DFT results

- Ru (Fm-3m, no. 225), constant negative pressure, P = −2 GPa: r2SCAN lattice parameter a 3.793 Å
- rutile-type TiO<sub>2</sub> with 1 V on the Ti sublattice and 1 N on the O sublattice per 16-formula-unit cell, most stable of the configurations tested, unstressed, monoclinic Cm, axes as in ideal rutile with a ≤ b: LDA (remark: not checked against measurements) lattice parameter a 4.554 Å, length of lattice vector b 4.554 Å, unit cell parameter c 2.916 Å, volume per f.u. 30.24 Å³, maximum lattice angle deviation from 90° 0.3 deg
- NaTaO<sub>3</sub> with the perovskite structure, (110) film at +2% biaxial strain, space group Pna21, pseudocubic axes a ≤ b: LDA (remark: not checked against measurements) lattice parameter a 3.856 Å, length of lattice vector b 3.856 Å, unit cell parameter c 3.923 Å, volume per f.u. 58.30 Å³, mean interoctahedral B–X–B bond angle 157.1 deg, maximum lattice angle deviation from 90° 2.0 deg
- a (001) superlattice of perovskite SrZrO3 and BaZrO3, 1 and 1 cation planes in turn, stress-free, space group P21/m, pseudocubic axes a ≤ b: r2SCAN+rVV10 (remark: not checked against measurements; its symmetry isn't settled) lattice parameter a 4.133 Å, length of lattice vector b 4.170 Å, unit cell parameter c 4.146 Å, volume per f.u. 71.46 Å³, mean interoctahedral B–X–B bond angle 163.7 deg, maximum lattice angle deviation from 90° 0.2 deg
- Ga-doped rocksalt ZnO with Ga on 8.33% of cation sites and charge-compensating cation vacancies on 4.17%, zero stress, one Zn<sub>42</sub>Ga<sub>4</sub>O<sub>48</sub> special quasirandom structure (SQS): PBEsol lattice parameter a 4.256 Å
- rock salt ZnS with Ca on 25% of the cation sites, stress-free, one quasi-random Zn36Ca12S48 cell: LDA (remark: not checked against measurements) lattice parameter a 5.214 Å
- perovskite CaTiO3 with 1 C for Ti in 8 formula units, stress-free, space group P1, pseudocubic axes a ≤ b ≤ c: LDA (remark: not checked against measurements) lattice parameter a 3.757 Å, length of lattice vector b 3.775 Å, unit cell parameter c 3.787 Å, volume per f.u. 53.66 Å³, mean interoctahedral B–X–B bond angle 151.5 deg, maximum lattice angle deviation from 90° 2.0 deg
- GaN in the flat-layer P6_3/mmc-type hexagonal structure (planarity imposed), with Be on 8.33% and Zr on 8.33% of cation sites, zero stress, one Ga<sub>40</sub>Be<sub>4</sub>Zr<sub>4</sub>N<sub>48</sub> special quasirandom structure (SQS): PBEsol (remark: not checked against measurements) lattice parameter a 3.303 Å, c lattice parameter 4.762 Å
- polar Pca2₁ phase of HfO<sub>2</sub> with 6.25 cat.% Ca and 12.5 cat.% Nb, zero stress, one Hf<sub>26</sub>Nb<sub>4</sub>Ca<sub>2</sub>O<sub>64</sub> special quasirandom structure (SQS): LDA (remark: not checked against measurements) lattice parameter a 5.179 Å, unit-cell dimension along the b axis 4.973 Å, c lattice parameter 5.016 Å
- Al<sub>0.67</sub>Sc<sub>0.33</sub>N in the flat-layer P6_3/mmc-type hexagonal structure (planarity imposed), with Zn on 8.33% and Si on 8.33% of cation sites, zero stress, one Al<sub>24</sub>Sc<sub>16</sub>Si<sub>4</sub>Zn<sub>4</sub>N<sub>48</sub> special quasirandom structure (SQS): r2SCAN (remark: not checked against measurements) lattice parameter a 3.433 Å, c lattice parameter 4.310 Å
- Li/In co-doped rocksalt ZnO with 16.7% Li and 16.7% In on the cation sites, zero stress, one Zn<sub>32</sub>Li<sub>8</sub>In<sub>8</sub>O<sub>48</sub> special quasirandom structure (SQS): LDA (remark: not checked against measurements) lattice parameter a 4.263 Å
- layered hexagonal ZnS doped with 8.33 cat% Cd, held flat, zero stress, one Zn<sub>44</sub>Cd<sub>4</sub>S<sub>48</sub> special quasirandom structure (SQS): r2SCAN+rVV10 (remark: not checked against measurements) lattice parameter a 3.971 Å, c lattice parameter 5.823 Å
- B3-type GaN with cation-site occupancies of 25% Mg and 8.33% W, zero stress, one Ga<sub>32</sub>Mg<sub>12</sub>W<sub>4</sub>N<sub>48</sub> special quasirandom structure (SQS): LDA (remark: not checked against measurements) lattice parameter a 4.533 Å
- rutile TiO<sub>2</sub> supercell (8 formula units) containing 1 oxygen vacancy and 2 Al substituting for Ti, most stable configuration found, (101)-oriented film pseudomorphic on SnO<sub>2</sub>, P1 symmetry, axes of the ideal rutile cell: r2SCAN+rVV10 (remark: not checked against measurements; the film keeps a shear from its dopants' order) lattice parameter a 4.721 Å, length of lattice vector b 4.748 Å, unit cell parameter c 2.919 Å
- perovskite SrZrO3 with 1 Zn for Zr and 2 Nb for Zr in 8 formula units, lowest arrangement found, stress-free, space group P-1, pseudocubic axes a ≤ b ≤ c: r2SCAN+rVV10 (remark: not checked against measurements) lattice parameter a 4.054 Å, length of lattice vector b 4.063 Å, unit cell parameter c 4.069 Å, volume per f.u. 67.02 Å³, mean interoctahedral B–X–B bond angle 158.0 deg, maximum lattice angle deviation from 90° 0.2 deg
- IrAl<sub>3</sub> (P6<sub>3</sub>/mmc, no. 194), Na<sub>3</sub>As-type: PBEsol lattice parameter a 4.269 Å, unit-cell parameter c 7.735 Å; vs lab value: c = 7.756 Å (Na3As type)
- wurtzite GaN with Li on 4.17% of the cation sites and Ta on 4.17% of the cation sites, stress-free, one quasi-random Ga44Li2Ta2N48 cell: LDA (remark: not checked against measurements) lattice parameter a 3.168 Å, c lattice parameter 5.143 Å
- polar Pca2₁ phase of Hf<sub>0.5</sub>Zr<sub>0.5</sub>O<sub>2</sub> with 9.38 cat.% Sc and 9.38 cat.% P, zero stress, one Hf<sub>13</sub>Zr<sub>13</sub>Sc<sub>3</sub>P<sub>3</sub>O<sub>64</sub> special quasirandom structure (SQS): HSE06 (remark: not checked against measurements) lattice parameter a 5.307 Å, unit-cell dimension along the b axis 5.016 Å, c lattice parameter 5.065 Å
- rock salt ZnO with S on 8.33% of the anion sites, stress-free, Zn48O44S4 cell: LDA (remark: not checked against measurements) lattice parameter a 4.292 Å
- polar orthorhombic (Pca21) ZrO<sub>2</sub> with Na on 6.25% of the cation sites and compensating vacancies on 4.69% of the O sites, zero stress, one Zr<sub>30</sub>Na<sub>2</sub>O<sub>61</sub> special quasirandom structure (SQS): r2SCAN+rVV10 (remark: not checked against measurements) lattice parameter a 5.246 Å, unit-cell dimension along the b axis 5.069 Å, c lattice parameter 5.133 Å
- polar Pca2₁ phase of ZrO<sub>2</sub> with 6.25 cat.% Y and 6.25 cat.% V, zero stress, one Zr<sub>28</sub>Y<sub>2</sub>V<sub>2</sub>O<sub>64</sub> special quasirandom structure (SQS): HSE06 (remark: not checked against measurements; the polar phase is strongly distorted) lattice parameter a 5.323 Å, unit-cell dimension along the b axis 5.065 Å, c lattice parameter 5.092 Å
- wurtzite ZnO with Li on 16.7% of the cation sites and Ga on 16.7% of the cation sites, stress-free, one quasi-random Zn32Li8Ga8O48 cell: PBEsol (remark: not checked against measurements) lattice parameter a 3.210 Å, c lattice parameter 5.148 Å
- ZrSi2 (Cmcm), C49 structure, axes c < a < b: r2SCAN lattice parameter a 3.686 Å, length of lattice vector b 14.869 Å, unit-cell parameter c 3.666 Å; vs lab value: a = 3.72, b = 14.76, c = 3.67 Å (diffraction, on the paper's own axes)
- Al<sub>0.67</sub>Sc<sub>0.33</sub>N:Hf,C (layered hexagonal, planarity enforced, Hf = 4.17% of cations, C = 4.17% of anions), zero stress, one Al<sub>30</sub>Sc<sub>16</sub>Hf<sub>2</sub>C<sub>2</sub>N<sub>46</sub> special quasirandom structure (SQS): LDA (remark: not checked against measurements) lattice parameter a 3.426 Å, c lattice parameter 4.276 Å
- La-doped rocksalt ZnO with La on 4.17% of cation sites and charge-compensating cation vacancies on 2.08%, zero stress, one Zn<sub>45</sub>La<sub>2</sub>O<sub>48</sub> special quasirandom structure (SQS): r2SCAN+rVV10 (remark: not checked against measurements) lattice parameter a 4.307 Å
- Zn/Sn co-doped rocksalt AlN with 8.33% Zn and 8.33% Sn on the cation sites, zero stress, one Al<sub>40</sub>Zn<sub>4</sub>Sn<sub>4</sub>N<sub>48</sub> special quasirandom structure (SQS): r2SCAN+rVV10 (remark: not checked against measurements) lattice parameter a 4.116 Å
- Li/Ti co-doped rocksalt GaN with 2.08% Li and 4.17% Ti on the cation sites, zero stress, one Ga<sub>45</sub>Ti<sub>2</sub>LiN<sub>48</sub> special quasirandom structure (SQS): r2SCAN (remark: not checked against measurements) lattice parameter a 4.222 Å
- rock salt Zn0.67Mg0.33O with Se on 4.17% of the anion sites, zero stress, one Zn<sub>32</sub>Mg<sub>16</sub>O<sub>46</sub>Se<sub>2</sub> special quasirandom structure (SQS): r2SCAN (remark: not checked against measurements) lattice parameter a 4.306 Å